Computed values

* Ga3S in R-3m, (0001) surface: r2SCAN+rVV10 surface energy γ 0.52 J/m^2
* Y2TiO5 in Cmc21: DFT (r2SCAN) magnetic moment 0.00 Bohr magnetons per atom
* wolframite-type MoMnO₄ in P2/c, temperature: 300: Boltzmann equation in PET-OMat, on a structure that the potential relaxed and DFT didn't average phonon linewidth-to-frequency ratio at room temperature from the Boltzmann transport equation with a machine-learned interatomic potential 2.69 %, ratio of coherences' conductivity κC to total lattice thermal conductivity at room temperature (Boltzmann equation, machine-learned force field) 9.16 %, fractional four-phonon scattering rate Γ4/Γ_tot of heat-carrying phonons at room temperature from the Boltzmann transport equation (BTE) using an ML interatomic potential 5.3 %, Λ at κ_cum/κL = 0.5 (MLP-based phonon BTE, 300 K) 10.2 nm
* Mo₄Mg₃Na₂O₁₆ in P1: DFT (r2SCAN) magnetic moment 0.00 Bohr magnetons per atom
* BaRuB in P4/nmm: r2SCAN, from the Fermi surface mean plasma frequency 2.51 eV
* Y2MnS4 in Cmc21: DFT (r2SCAN) largest local moment 4.34 μB, saturation magnetization 0.00 T, energy gain of the FM state over the most stable alternative spin configuration -11 meV per magnetic atom
* Bi₃Se₄ in R3̄m: r2SCAN+rVV10 current spin polarisation (positive for majority spin) 0.00 %, root-mean-square Fermi speed ⟨v_F²⟩^(1/2) 5.40 10⁵ m/s, minimum plasma frequency over all directions 1.83 eV, resistivity–mean free path product 30.4 10⁻¹⁶ Ω m², ρλ figure of merit along the optimum axis 24.7 10⁻¹⁶ Ω m², product of bulk resistivity and mean free path along the least favourable axis 55.9 10⁻¹⁶ Ω m²
* SrMg4Tl2 in P42/mnm: DFT (r2SCAN) ΔHf -0.22 eV/atom
* GeSeS in P2₁/c: r2SCAN+rVV10 volume per atom 25.7 Å³/atom
* chi-Fe₅C₂(110) surface: DFT (r2SCAN) surface energy γ 2.22 J/m^2
* In₃Ni₉H₂ in P3̄m1: r2SCAN, with independent particles film extinction coefficient at 193 nm 1.66, film RI at 193 nm 1.91
* ilmenite-type TiZnO₃ in R3̄: r2SCAN+U+rVV10 largest principal value of the r2SCAN+U BTE lattice thermal conductivity tensor at room temperature 7.45 W/m·K
* TiScN₂ in R3̄m: DFT (r2SCAN) bulk modulus B0 254 GPa
* orthorhombic Ba₂SiO₄ in Pnma: r2SCAN0 total (electronic + ionic) dielectric constant 15.2
* CrFe₃Zn₂O₈ in R3̄m: r2SCAN+U wavenumber of the lowest optical phonon at the Γ point 124 cm⁻¹
* chalcopyrite AlCuS₂ in I4̄2d: DFT (r2SCAN) a-axis lattice thermal conductivity at room temperature (r2SCAN, phonon BTE) 7.02 W/m·K, lattice contribution to the thermal conductivity along b at room temperature (Boltzmann transport, r2SCAN meta-GGA) 7.02 W/m·K, r2SCAN BTE lattice thermal conductivity along c at room temperature 6.85 W/m·K, phonon mean free path at 50% cumulative lattice thermal conductivity at room temperature (BTE, r2SCAN) 310.9 nm, isotope-pure κph at room temperature, averaged over directions (BTE, r2SCAN) 6.99 W/m·K, r2SCAN BTE 4ph share of heat-carrying phonon scattering at room temperature 15.1 %
* Cd₃MgSe₄ in I4̄2m: DFT (r2SCAN) density ρ 4.99 g cm⁻³, energy relative to competing phases 3 meV atom⁻¹, cohesive energy 2.82 eV/atom
* HfIn₂S₃(101̄) surface in P2₁/m: r2SCAN+rVV10 surface energy γ 0.22 J/m^2
* RuAsTe in P2₁/c: AMSET without the carriers' screening of phonons (r2SCAN's bands fitted to HSE06's, with spin-orbit coupling) electron mobility at 600 K (AMSET) 29 cm²/Vs, (S²σ)_max (n-type, T = 600 K, AMSET) 33.6 μW/(cm K²), thermoelectric power from AMSET for 10¹⁹ electrons/cm³ at 600 K -454 μV/K, zT_max (n-type, 600 K, assumed κ_lat) 1.10, AMSET-calculated n-type mobility at 600 K along the axis with the second-highest mobility 34 cm²/Vs, polar optical phonon scattering rate of electrons in the pure crystal at 600 K 56.3 per ps
* Cu₈Mn in I4/mmm: DFT (r2SCAN) largest local moment 3.91 μB, saturation magnetization 0.00 T, magnitude of the spin polarization at the Fermi level 0.00 %, energy gain of the FM state over the most stable alternative spin configuration -28 meV per magnetic atom
* SnZn₂S₄ in I4̄2m: full matrix elements in PBEsol, on HSE06's bands mobility of holes computed using the full matrix elements 26 cm²/Vs
* Al₄SiO₇ in Pmn2₁: DFT (r2SCAN) ε∞ (r2SCAN) 2.90
* Al₂Cu₂SeS₃ in C2: DFT (r2SCAN) a-axis lattice thermal conductivity at room temperature (r2SCAN, phonon BTE) 6.31 W/m·K, lattice contribution to the thermal conductivity along b at room temperature (Boltzmann transport, r2SCAN meta-GGA) 5.76 W/m·K, r2SCAN BTE lattice thermal conductivity along c at room temperature 6.21 W/m·K, phonon mean free path at 50% cumulative lattice thermal conductivity at room temperature (BTE, r2SCAN) 203.3 nm, isotope-pure κph at room temperature, averaged over directions (BTE, r2SCAN) 6.11 W/m·K, r2SCAN BTE 4ph share of heat-carrying phonon scattering at room temperature 11.7 %
* wurtzite MgSe in P6₃mc: r2SCAN+rVV10 bulk modulus B0 51 GPa; vs experiment: MgSe (Fm-3m): bulk modulus = 62.8 GPa (powder, energy-dispersive X-ray diffraction under pressure)